DFT results

We ran GW (G0W0 from r2SCAN) on a selenium dopant on an arsenic site (Se<sub>As</sub>) in K<sub>2</sub>SiAs<sub>2</sub> (Ibam) (site fraction 1/12) (remark: doubtful) and found that its calculated largest eigenvalue gap in the neighborhood of the Fermi level is 1.100 eV.

When neutral antisite Al on the Ga sublattice (site 1 of 2) in InGaAl2N4 (P3m1) (48-atom cell) is calculated with N12, the calculated largest eigenvalue gap in the neighborhood of the Fermi level is 1.151 eV and the calculated energy separation between the highest filled and lowest empty states is 1.151 eV.

When Mn substituting for In in wurtzite InN (P63mc) (6.25% Mn) is calculated with HSEsol (remark: doubtful), the calculated largest eigenvalue gap in the neighborhood of the Fermi level is 0.485 eV. When undoped InN (wurtzite, P63mc) is measured, the band gap is 0.69 eV (0 K).

We ran PBE0@PBE on a neutral interstitial oxygen atom (O<sub>i</sub>) in CdZn<sub>3</sub>S<sub>3</sub>Se (P3m1) (32 atoms per supercell) and found that its calculated largest eigenvalue gap in the neighborhood of the Fermi level is 2.462 eV and its calculated energy separation between the highest filled and lowest empty states is 2.462 eV.

We ran GGA-PBEsol on a niobium dopant on a selenium site (Nb<sub>Se</sub>) (site 1 of 2) in β-SeO<sub>2</sub> (site fraction 1/8) and found that its calculated largest eigenvalue gap in the neighborhood of the Fermi level is 2.841 eV and its calculated energy separation between the highest filled and lowest empty states is 0.484 eV.

We ran optB88-vdW on P substituting for O (next to 2 Ca, 1 La and 1 Nb) in Ca2LaNbO6 (R3) (1 in 18) (remark: doubtful) and found that its calculated largest eigenvalue gap in the neighborhood of the Fermi level is 1.258 eV.

We ran HSE on Ag substituting for Cu in Cu2ZnGeS3Te (Cm) (1 in 8) and found that its calculated largest eigenvalue gap in the neighborhood of the Fermi level is 1.190 eV and its calculated energy separation between the highest filled and lowest empty states is 1.190 eV.

When SrCu<sub>2</sub>O<sub>2</sub> (I4<sub>1</sub>/amd) is calculated with AK13, the calculated largest eigenvalue gap in the neighborhood of the Fermi level is 2.134 eV and the calculated energy separation between the highest filled and lowest empty states is 2.134 eV. Measurements on SrCu2O2 (I41/amd) find a band gap of 3.3 eV.

When a phosphorus dopant on an aluminum site (P<sub>Al</sub>) in orthorhombic perovskite ScAlO<sub>3</sub> (site fraction 1/8) is calculated with DD-RSH-CAM, the calculated largest eigenvalue gap in the neighborhood of the Fermi level is 5.233 eV and the calculated energy separation between the highest filled and lowest empty states is 5.233 eV.

We ran AM05 on a copper dopant on a silicon site (Cu<sub>Si</sub>) in wadsleyite-type Zn<sub>2</sub>SiO<sub>4</sub> (site fraction 1/4) (remark: doubtful: the moment doesn't fit the electron count, so bands are partly filled on this k-mesh) and found that its calculated largest eigenvalue gap in the neighborhood of the Fermi level is 2.078 eV and its calculated energy separation between the highest filled and lowest empty states is 0.000 eV. Experimentally, undoped Zn2SiO4 (willemite, R-3) has a band gap of 5.4 eV.

We ran DD-PBE0 on Cu2Ga2S3Te (C2) and found that its calculated largest eigenvalue gap in the neighborhood of the Fermi level is 1.457 eV and its calculated energy separation between the highest filled and lowest empty states is 1.457 eV.

When Mg<sub>2</sub>CdZn<sub>2</sub>Se<sub>5</sub> (P1) is calculated with HSE, the calculated largest eigenvalue gap in the neighborhood of the Fermi level is 2.235 eV and the calculated energy separation between the highest filled and lowest empty states is 2.235 eV.